Computed values

LaScAl2O6 in No. 125
functional: MACE-MPA-0 (machine-learned potential)
volume: 10.5 Å³ per atom

BaSrTi2O6 in No. 123, P4/mmm-ordered, unlike-pair fraction 33%
functional: PBEsol
volume: 12.1 Å³ per atom

Y2RhZn in No. 123, +1.5% equibiaxial strain in (001)
functional: WC
volume: 20.8 Å³ per atom

ZnSnCSe in No. 24, +1.5% uniaxial deformation along [010]
functional: PBE+D3
volume: 19.8 Å³ per atom

Sn2PO4Cl in Ama2, +1.6% biaxial strain in the (001) plane
functional: PBEsol
volume: 17.7 Å³ per atom
expt.: unstrained Sn2PO4Cl (Ama2): volume = 17.37 Å³/atom (diffraction)

Cu3O2Se in No. 187
functional: PBE
volume: 14.3 Å³ per atom

Al8P2As3Sb3 in No. 156, -2.4% uniaxial deformation along [0001]
functional: r²SCAN
volume: 24.3 Å³ per atom

HfWTiO6 in No. 44
functional: MACE-MPA-0 (machine-learned potential)
volume: 10.4 Å³ per atom